GGA-PBE run on copper barium tin selenide (space group Ama2, No. 40), -2% (001) biaxial strain finished: lattice constant a = 11.00 Å, lattice constant b = 11.22 Å, lattice constant c = 6.942 Å, density = 5.416 g/cm³, mean distance to the nearest neighbour = 2.585 Å, shortest distance from Sn to its first shell of neighbours = 2.592 Å [experiment: BaCu2SnSe4 (Ama2): a = 11.101 Å (single crystal, 296 K, single-crystal X-ray diffraction, on the paper's own axes); unstrained BaCu2SnSe4 (orthorhombic, Ama2): density = 5.555 g/cm³ (X-ray density)]
r2SCAN+rVV10+SOC run on Mo4 S2 Se3 Te3 (space group P3m1, No. 156) (remark: doubtful: it includes the strain energy of another functional's geometry) finished: formation energy = -0.61 eV per atom
PET-MAD-S 1.6+D3(BJ) (machine-learned potential) run on As1 Ca1 I1 Zn1 (space group R3m, No. 160) (remark: doubtful: it relaxed to a cell whose proportions differ from the given one's by over 8%) finished: elastic constant C44 = 3.18 GPa
r²SCAN run on ordered Zr0.4Ti0.6N (space group C2/m, No. 12), +3% [001] uniaxial strain finished: volume = 10.8 Å³ per atom
rev-vdW-DF2 run on Al1 N2 P1 (space group Pmma, No. 51) finished: formation energy = -0.20 eV per atom
GLLB-SC run on SiGe3O8 (space group C2) finished: calculated band gap = 6.90 eV
GGA-PBEsol run on Ge4SeS3 (space group Pm-3m) (remark: without LO-TO splitting) finished: highest zone-center phonon frequency = 146 cm⁻¹
GGA-PBEsol run on Ag7 Cu3 Pd2 Sn4 (space group Pm, No. 6), -3.6% [001] uniaxial strain finished: volume = 16.6 Å³ per atom